First-principles data

DFT (PBEsol) predicts that rhombohedral Cd<sub>5</sub>S<sub>3</sub>Se<sub>2</sub> [R3m] (+2% biaxial strain in the (0001) plane) has a calculated energy gap of 0.64 eV.

Experimentally, Al0.75Ga0.25N (alloy, wurtzite, P63mc) has a band gap of 5.25 eV (film, 300 K, deep-UV photoluminescence). DFT (PBEsol) predicts that trigonal GaAl<sub>3</sub>N<sub>4</sub> [P3m1] (-1.5% biaxial strain in the (0001) plane, other dimensions held) has a calculated energy gap of 3.44 eV.

DFT (PBEsol) predicts that cubic WNbMo<sub>2</sub> [Fm-3m] has a calculated energy gap of 0.00 eV.

DFT (PBE) gives Y<sub>2</sub>Hf<sub>2</sub>O<sub>7</sub> pyrochlore (+1% uniaxial strain along [110]) a calculated energy gap of 3.30 eV.

PW91 gives orthorhombic Na<sub>2</sub>FeO<sub>3</sub> [Cmc2<sub>1</sub>] (+1% biaxial strain in the (001) plane, other dimensions held) a calculated energy gap of 0.30 eV.

DFT (PBE) gives tetragonal HfZr<sub>3</sub>O<sub>8</sub> [P-4m2] (+2% uniaxial strain along [110]) a calculated energy gap of 3.99 eV.

GW (G₀W₀@LDA) predicts that tetragonal HfZrO<sub>4</sub> [P-4m2] (+1.5% biaxial strain in the (001) plane) has a calculated energy gap of 5.78 eV.

revPBE predicts that a sheet of ZrSe<sub>2</sub> (on the lattice of PtSe2) has a calculated energy gap of 0.42 eV.